formula	space group	system	functional	remark	WF [eV]	measured
ScVGe4	F222, orthorhombic	(1 1 0)-oriented surface, 4.4 Å thick film	LDA	-	4.25	-
Zr3CN	-	thin (0001)-oriented layer, ~10 Å thick, outermost C replaced by O	PBEsol	-	4.19	-
iron tetraboride (FeB4)	-	thin (010)-oriented layer, ~8 Å thick	PBEsol	doubtful	5.84	-
TaMoSe4	-	neutral selenium vacancy (next to 2 Mo and 1 Ta) in a sheet, supercell of 36 atoms	PBE	-	5.18	-
HfTa2C3	Immm, orthorhombic	(0 0 1)-oriented surface, 9.6 Å thick film	r²SCAN	-	4.28	-
Ni2GaAl	Fm-3m, cubic	(1 1 0)-oriented surface, 4.1 Å thick film	r²SCAN	-	4.86	-
vanadium(IV) selenide (VSe2)	-	arsenic-for-selenium substitution in a sheet, 4.17% As doping	PW91	doubtful	5.25	-
HfTiNbN3	Imm2	(010) surface, 6.5 Å film	PBEsol	-	2.66	-
fcc copper	-	(0 0 1)-oriented surface, 5.5 Å thick film	PBE	-	4.62	work function 4.6 eV (single crystal, (001) face)
platinum digermanide (PtGe2)	Pnnm, orthorhombic	(0 1 0)-oriented surface, 15.7 Å thick film	rSCAN	-	4.71	-
orthorhombic molybdenum digermanide	-	(1 0 0)-oriented surface, 9.5 Å thick film	PBEsol	-	4.84	-
zirconium(I) chloride (ZrCl)	-	sulfur-for-chlorine substitution in a sheet, 25% S doping	r²SCAN	doubtful	5.50	-
FeCoNi	P3m1, trigonal	(11-20)-oriented surface, 6.2 Å thick film	r²SCAN	-	4.22	-
MoPt	-	thin (100)-oriented layer, ~9 Å thick ({0001} of the parent hexagonal lattice)	PBE	-	5.12	-
TiSSe	P3m1, trigonal	two-dimensional crystal, layer count 1	revPBE	doubtful	5.37	-
FeB-type titanium monosilicide	-	(0 0 1)-oriented surface, 9.9 Å thick film	PBE	-	4.08	-
CrB	-	(001) film, about 7 Å thick, with Fe for the outermost Cr	LDA	-	5.15	-
Hf3S2Se2Te2	-	two-dimensional crystal	PBEsol	-	5.00	-
beta-cobalt metal	-	(1 1 0)-oriented surface, 11.0 Å thick film	PBEsol	-	4.53	Co (fcc, Fm-3m): work function 5 eV
CoNiCu	P3m1, trigonal	(11-20)-oriented surface, 6.2 Å thick film	PBEsol	-	4.55	-
indium metal (In)	Im-3m, cubic	(1 1 1)-oriented surface, 14.3 Å thick film	PBE+D3(BJ)	-	3.96	In (I4/mmm): work function 4.12 eV
WC-type tantalum monocarbide	-	(11-20)-oriented surface, 6.0 Å thick film	LDA	-	4.20	TaC (Fm-3m): work function 3.7 eV (in vacuum, approximate)
NbSTe	-	two-dimensional crystal	PBE	-	5.05	-
PbSnSe2	R-3m	(11-20) surface, 6.4 Å film	PBE	-	3.94	-